Computed values

- clean copper (100) surface, ordered monolayer of the alkyne C6H10 (R-C≡CH → RCC* + ½ H2, R = butyl): rev-vdW-DF2 (remark: this kind of calculation missed its lab check) most stable coverage by energy per molecule (among 3.94, 4.51 and 5.26) 3.94 molecules/nm²
- gas-phase reaction SnF4(OMe2) → SnF4 + Me2O: ωB97M(2)//PBE0-D3(BJ) (remark: not checked against measurements) bond dissociation enthalpy (BDE) at 298 K 87.8 kJ mol⁻¹
- m-HfO2, C dopant on an O site complexed with an Y dopant on a Hf site, charge +3, at a 3-fold site of O, C1 symmetry, local vibrational mode: the 2nd highest of 2: HSE06 at r2SCAN's lattice (remark: its lab check passed, but had no case like this) harmonic frequency ω 1350 cm-1
- Pd-Ga compound PdGa5 [#140]: DFT-r2SCAN unit-cell parameter a 6.433 angstrom, lattice parameter c 9.916 angstrom; vs expt.: a = 6.448, c = 10.003 Å (diffraction)
- am-Al2O3 with a surface OH concentration of 7.2 per nm², surface Al atom (bonded to 3 O, and to S of the adsorbate; 1.7 Å below the adsorbate-free surface's top heavy atom) beside reacted atomic S (turned into HOS (with OH from the slab, on Al)), surface coverage 0.90 nm⁻²: r2SCAN+rVV10 (remark: one small patch, and a learned potential made the glass; the surface is metastable, as it has a lower form; other products may be lower) shortest Al-O bond distance 1.75 angstrom, max. Al-O bond distance 1.83 angstrom, length of the Al-S bond to the adsorbed species 2.25 angstrom
- dissociative ionization of gaseous CH2FCN into CHFCN + H⁺ + 2 e⁻ by electron impact, parent molecule: fluoroacetonitrile: r2SCAN-D4//ωB97X-D3(BJ) thermodynamic energy threshold E_thr at 0 K 17.20 eV
- *Al(CH3)Cl2 → *Al(CH3)Cl + *Cl over Mo(110): harmonic transition-state theory on rev-vdW-DF2 (remark: this method missed its lab check on barriers; a pose with a barely broken bond is lower; no saddle, as the path falls straight to the products; a reactant or product has no intact minimum; further bonds break past the saddle) 300 °C reverse rate constant per site at unit coverages, log10(k/s⁻¹) 13.1
- wurtzite ZnO co-doped with Li (8.33% of cation sites) and In (8.33% of cation sites), zero stress, one Zn40Li4In4O48 special quasirandom structure (SQS): DFT-r2SCAN (remark: not checked against measurements) piezoelectric coupling coefficient k_t^2 8.9 %